GFN1-xTB (tight binding) run on rock salt indium arsenide (No. 225) finished: volume = 19.6 Å³ per atom [measured: InAs (F-43m): volume = 27.79 Å³/atom (diffraction)]
PBEsol run on GaIn₄P₃As₂ (No. 160), +3% uniaxial strain parallel to [11-20] finished: volume = 25.7 Å³ per atom
GAM run on Ru₅TaSi₄ (No. 123) finished: volume = 12.8 Å³ per atom
r2SCANh run on AuCsSe (No. 63) finished: volume = 36.8 Å³ per atom [measured: volume = 35.34 Å³/atom (diffraction)]